Calculated properties

Within MACE-MPA-0+D3(BJ) (machine-learned potential), ZrHf3Sr2Ba2O12 (P-1) is found to have a V/N of 14.3 Å³/atom.

B2Al2P3Sb (Amm2) was studied in PBEsol, where its V/N equals 17.4 Å³/atom.

lonsdaleite (C) was studied in GFN1-xTB (tight binding), where its V/N equals 5.6 Å³/atom. As measured, it has a volume of 5.66 Å³/atom (diffraction).

Within PET-OMat-S (machine-learned potential), Si is found to have a V/N of 20.4 Å³/atom. Experimentally, it has a volume of 20.02 Å³/atom (diffraction).

Nb2Se3 (P21/m) was studied in PET-OMat-S (machine-learned potential), where its V/N equals 20.9 Å³/atom. In the lab, it shows a volume of 20.02 Å³/atom (diffraction).

Cd2ZnS2Se (Imm2) was studied in Stillinger-Weber (force field), where its V/N equals 24.1 Å³/atom.

Within vdW-DF-C09, ordered W0.5Mo0.5O3 (Pm) is found to have a V/N of 12.3 Å³/atom.

wurtzite-derived WZn3N4 was studied in PET-OMat-S (machine-learned potential), where its V/N equals 12.6 Å³/atom.